Benchmark for CaBi6O4(PO4)4 (P-1)

### Volume
| source | value | notes |
|---|---|---|
| r2SCAN+rVV10 | 13.24 Å³/atom | calculated |
| DFT-r2SCAN | 13.52 Å³/atom | calculated |
| DFT-HSE06 | 13.69 Å³/atom | calculated |
| lab | 13.41 Å³/atom | 293 K, diffraction |